DFT results

We ran rev-vdW-DF2 on Pd₂Ge (#157) and found that its electronic DOS in a window of about ±0.4 eV centered on the Fermi energy is 0.238 states/eV per atom.

We ran DFT-LDA on the (010) surface of Sc2Se3 (P21/m) (7.6 Å film) (remark: doubtful: it includes the strain energy of another functional's geometry) and found that its surface formation energy is 0.76 J/m^2.

We ran SOGGA on AlRu₂Sc₃ (#123) and found that its calculated energy band gap is 0.00 eV.

We ran SG4 on neutral In on the Pt site (In(Pt)) (next to 4 In and 8 Pt) in InPt₆W (#123) (32-atom cell) and found that its electronic DOS in a window of about ±0.4 eV centered on the Fermi energy is 0.672 states/eV per atom.

We ran hybrid DFT (HSE06) on a neutral Au vacancy (site 3 of 3) in Y2Au4ZnGa3 (P-4m2) (30-atom cell, from the pure elements) (remark: doubtful: it includes the strain energy of another functional's geometry) and found that its formation enthalpy is 1.28 eV.

We ran hybrid DFT (HSE06) on a Ga-for-Al substitution (Ga(Al)) (11-fold site) in Al₅PtMg (#123) (1 in 20) (remark: doubtful: it includes the strain energy of another functional's geometry) and found that its substitutional energy is 0.16 eV.

When the neutral Al vacancy (V(Al)) (site 3 of 3) in Al₅Co₆Ti (#65) (36-atom cell) is calculated with DFT (r2SCAN), the electronic DOS in a window of about ±0.4 eV centered on the Fermi energy is 0.439 states/eV per atom.

We ran DFT (r2SCAN) on a TlGdSe₂(112̄0) slab (#166) (4.1 Å film) and found that its largest local spin magnetic moment μ_spin is 6.800 μB.

When a neutral Pt vacancy in W2Ir9Pt (P4/mmm) (48-atom cell, from the pure elements) is calculated with DFT (r2SCAN), the formation enthalpy is 1.46 eV.

When In₃Pd₂RuMg₃ (#189) is calculated with optB88-vdW (remark: doubtful: it includes the strain energy of another functional's geometry), the formation energy is -0.35 eV per atom.

When Ga₂Zr₅Sb (#69) is calculated with hybrid DFT (HSE06), the electronic DOS in a window of about ±0.4 eV centered on the Fermi energy is 0.823 states/eV per atom.

When RhNi2Te6 (P-31m) is calculated with SevenNet-0 (machine-learned potential), the formation energy is -0.34 eV per atom.

When a neutral O interstitial in VPt4Ni3 (I4/mmm) (32-atom cell) is calculated with DFT (PBEsol), the electronic DOS in a window of about ±0.4 eV centered on the Fermi energy is 1.231 states/eV per atom, the spin polarisation near the Fermi level is -12.48 %, the total spin moment per cell is 3.506 μB and the largest local spin magnetic moment μ_spin is 0.374 μB.

We ran SCAN+rVV10 on a Hg-for-Zn substitution (Hg(Zn)) (site 1 of 3) in Zn₅Mg₂O₇ (#44) (1 in 10) (remark: doubtful: it includes the strain energy of another functional's geometry) and found that its substitutional energy is 3.14 eV.

When Bi₄In₂Ba₃ (#12) is calculated with optPBE-vdW, the electronic DOS in a window of about ±0.2 eV centered on the Fermi energy is 0.207 states/eV per atom.

When ZnAgMg₂Ba (#107) is calculated with HISS, the electronic DOS in a window of about ±0.4 eV centered on the Fermi energy is 0.564 states/eV per atom.

We ran DFT (PBEsol) on a (001) film of Sr3AgIn (about 11 Å thick ({110} on the underlying tetragonal axes), with Ga for the outermost In) and found that its E_vac − EF is 2.85 eV.

We ran hybrid DFT (HSE06) on Pb₃SSeTe (#12) and found that its formation energy is -0.53 eV per atom.

We ran DFT (PBEsol) on an Ag₂CaGeSi(100) slab (#107) (8.5 Å film) (remark: doubtful) and found that its electronic DOS in a window of about ±0.2 eV centered on the Fermi energy is 0.400 states/eV per atom.

We ran SOGGA on a (010)-oriented film of CrMo (about 11 Å thick ({110} on the underlying cubic axes), with V for the outermost Cr) and found that its electronic DOS in a window of about ±0.2 eV centered on the Fermi energy is 0.869 states/eV per atom.

When delafossite CuAlO2 (R-3m) is calculated with r²SCAN+D3(BJ)-ATM, the calculated widest gap in the density of states around EF is 2.271 eV and the calculated electronic gap between occupied and empty levels is 2.271 eV.

When AlGa3TeS2Se (Cm) is calculated with PET-OMAD-S+D3(BJ) (machine-learned potential), the V/N is 23.0 A^3/atom.

We ran rigid-ion Morse (force field) on Ba₃Si₂GeO₉ (#166) and found that its GH is 59.28 GPa, its Hill-averaged Young's modulus is 155.5 GPa, its C11 is 222.7 GPa, its C12 is 107.1 GPa, its C13 is 51.96 GPa and its C33 is 386.1 GPa.

When KAu3Sn3 (Pmmn) is calculated with DFT (r2SCAN), the unit-cell edge length a is 4.663 Å, the length of lattice vector b is 7.783 Å, the unit-cell parameter c is 9.391 Å, the mass density is 9.608 g/cm³, the mean nearest-neighbor separation is 2.893 Å and the shortest interatomic distance d_min is 2.775 Å. Experimentally, KAu3Sn3 (Pmmn) has a = 4.661, b = 7.659, c = 9.271 Å (293 K, diffraction, on the paper's own axes).